Simulation summary

According to PET-OMat-S (machine-learned potential), Sr4PdPb (Pmn21) has a volume of 37 Å³ per atom. According to rev-vdW-DF2, Zr₂WTiSe₈ (P2/m, no. 10) has a volume of 23 Å³ per atom. At the MACE-MPA-0 (machine-learned potential) level, KPb₃ (Pm3̄m, no. 221) shows a volume of 33 Å³ per atom. At the DFT-PBEsol level, Sc₂Al₂SiO₈ (C2/m, no. 12) shows a volume of 10 Å³ per atom. At the PET-OMat-S (machine-learned potential) level, Si5GeN8 (Pm) shows a volume of 11 Å³ per atom. At the PBE+D3(BJ) level, InGa₃SeS₃ (P3m1, no. 156) shows a volume of 24 Å³ per atom. At the PBE+D3(BJ) level, HfMoS₄ (Cm, no. 8) shows a volume of 19 Å³ per atom. According to DFT-PBEsol, Pt₂Cd₃InZn₂ (I4mm, no. 107) has a volume of 17 Å³ per atom. Experiment gives MgY (Pm-3m) a volume of 27.37 Å³/atom (diffraction). At the DFT (LDA) level, CsCl-type MgY shows a volume of 26 Å³ per atom. Experimentally, ZrGeO4 (I41/a) has a volume of 10.41 Å³/atom (diffraction). At the SevenNet-l3i5 (machine-learned potential) level, ZrGeO₄ (Cmmm, no. 65) shows a volume of 12 Å³ per atom. Experiment gives CrSb (P63/mmc) a volume of 19.88 Å³/atom (diffraction). According to MACE-MPA-0 (machine-learned potential), NiAs-type CrSb has a volume of 21 Å³ per atom. According to DFT-PBE, Co₄Ni₂PtCu₅ (Pmm2, no. 25) has a volume of 12 Å³ per atom.